DFT results

Compound	Symmetry	System	Theory	Remark	Result	lab value
ordered Ta3W0.5Mo0.5	Fmmm, No. 69	-	TASK	-	density of states within about 0.4 eV of the Fermi energy 0.994 states/eV per atom	-
Ni2InSn3	Pn-3m, No. 224	-	HSE06	doubtful: it includes the strain energy of another functional's geometry	heat of formation -0.23 eV/atom	-
TiMoTaC3	P3m1, No. 156	-3% [0001] uniaxial strain	PBEsol	-	V/N 10.2 A^3/atom	-
Be2Hg6S5Se3	P3m1	-	vdW-DF2	-	V/N 27.2 A^3/atom	-
LaSm5IrSe2	Amm2, No. 38	-	MACE-MPA-0 (machine-learned potential)	-	heat of formation -0.92 eV/atom	-
La3NbO7	Cmcm, No. 63	-	PBEsol	-	V/N 14.6 A^3/atom	volume 15.01 Å³/atom (diffraction)
InAlS2	Cm	on the lattice of InAlSe2	PBEsol	-	G_VRH 6.35 GPa; modulus of elasticity (Hill average) 14.88 GPa; Poisson's ratio (Voigt–Reuss–Hill average) 0.172; longitudinal acoustic velocity (polycrystalline average) 2.198 km/s; transverse sound velocity v_t of the polycrystalline aggregate 1.383 km/s	-
TiNbSb	I4/mmm, No. 139	-	WC	-	density of states within about 0.2 eV of the Fermi energy 0.731 states/eV per atom	-
MnAu5Ag2	I4/mmm, No. 139	-	r2SCAN+rVV10	-	V/N 16.9 A^3/atom	-
TiMnCo4Sn2	P4/nmm, No. 129	-	PBEsol	-	net magnetization 0.88 μB/atom	-
TeP2O6F2	P-3	-	HSE06+D3	-	calculated band gap 5.13 eV	-
CoIr4Fe3	I4/mmm	-	MACE-MPA-0 (machine-learned potential)	-	G_VRH 132.4 GPa; modulus of elasticity (Hill average) 331.1 GPa; highest Γ-point phonon frequency of the simulation cell 252.7 cm^-1; Poisson's ratio (Voigt–Reuss–Hill average) 0.250; longitudinal acoustic velocity (polycrystalline average) 5.041 km/s; transverse sound velocity v_t of the polycrystalline aggregate 2.910 km/s	-
MgHg2Hf3Ti3Ag3	Cmm2, No. 35	uniaxially strained by +1% along [010], zero transverse strain	PBEsol	-	density of states within about 0.4 eV of the Fermi energy 0.639 states/eV per atom; strain-induced change in total energy 0.735 meV/atom; tension-positive uniaxial stress 1.380 GPa	-
ordered Sr0.5Ca0.5Te2	P4/nbm, No. 125	-	G0W0+BSE	-	median energy of optical transitions 4.314 eV	-
Ta3WO6	R3	-	PET-OMAD-S (machine-learned potential)	-	bulk modulus B 255 GPa	-
TiCo7	P-6m2, No. 187	-	MACE-MPA-0 (machine-learned potential)	-	elastic constant C44 53.27 GPa; Poisson's ratio (Voigt–Reuss–Hill average) 0.334; longitudinal acoustic velocity (polycrystalline average) 5.637 km/s; transverse sound velocity v_t of the polycrystalline aggregate 2.817 km/s; θ_D from the mean sound velocity 419.3 K	-
HgZn2Te3	Cm, No. 8	atomic ordering with Imm2 symmetry	PET-OMat-S (machine-learned potential)	-	total-energy difference E − E(ordered Cc) 0.566 meV/atom	-
CaCuO2	Cmmm, No. 65	-3% isotropic strain within the (010) plane	HSE06	-	density of states within about 0.2 eV of the Fermi energy 0.164 states/eV per atom; strain-induced change in total energy 20.46 meV/atom; average in-plane stress (σ_xx + σ_yy)/2 (tensile > 0) -9.702 GPa	-
HfZrTiN2	Cm	-	r2SCAN	-	cell parameter a 10.10 Å; unit cell dimension b 4.642 Å; lattice parameter c 6.183 Å; ρ 8.671 g/cm³; mean nearest-neighbour distance 2.114 Å; conventional unit cell angle β 114.0 degrees	-
MgGa2HfO6	R3, No. 146	+3% [0001] uniaxial strain	PBEsol	-	calculated band gap 3.36 eV	-
cubic LaAlO3	-	-	GW (G0W0@PBE)	-	calculated band gap 4.74 eV	LaAlO3 (perovskite): band gap 5.6 eV (d-state bandgap)
InGaS3	R3m, No. 160	-	N12	-	calculated band gap 0.61 eV	InGaS3 (P61): band gap 2.73 eV (imaging spectroscopic ellipsometry)
Hf2ZrCrN4	Pmmm, No. 47	-	PET-OMat-S (machine-learned potential)	-	wavenumber of the lowest-lying optical phonon at the Brillouin zone centre (negative if imaginary) 108.7 cm^-1	-
Mn6GaGe	P4/mmm, No. 123	-	PBEsol	-	V/N 12.0 A^3/atom	-
C4H5N3Te	P-1, No. 2	-	HSE06+D3(BJ)	-	wavenumber of the lowest-lying optical phonon at the Brillouin zone centre (negative if imaginary) 29.47 cm^-1	-
TiSnS2Se2	C2/m, No. 12	-0.8% isotropic strain within the (100) plane	HSE06	-	calculated band gap 0.00 eV	-
wurtzite MgSe	P63mc	-1.5% uniaxial strain along [1-100]	HSE06@PBE	-	calculated min. direct gap 3.608 eV	unstrained MgSe (zincblende, F-43m): band gap 4.0 eV
Mg4ZnCdO6	C2	-	HSE06	-	V/N 10.1 A^3/atom	-
Ni2GeO4	Fd-3m	-	MACE-MPA-0 (machine-learned potential)	-	V/N 10.4 A^3/atom	-
PtNb2S6	P-1	Cm order	r2SCAN+D3(BJ)	-	density of states within about 0.4 eV of the Fermi energy 0.415 states/eV per atom; total-energy difference E − E(ordered C2/m) -0.001 meV/atom	-
Sr2Cr3O3S2	Pbam, No. 55	-	PET-OMat-S (machine-learned potential)	-	bulk modulus B 66 GPa	-
ordered W0.625Mo0.375	P4/mmm, No. 123	-	PBEsol	-	bulk modulus B 308 GPa	-